Simulation summary

Calculations on Cs2CuNbSe4 in Fddd with r2SCAN+rVV10 yield an atomic volume of 32.9 Å3/atom. Measurements on Cs2CuNbSe4 (Fddd) find a volume of 33.39 Å³/atom (293 K, diffraction).
Calculations on Ti4CO5 in C2/m with r²SCAN yield a volumetric mass density of 4.34 g/cm³, an E_hull (compound itself excluded from the hull) of 51 meV/atom, a crystal binding energy relative to isolated atoms of 6.80 eV/atom and a total DOS at the Fermi energy of 0.38 per eV per atom.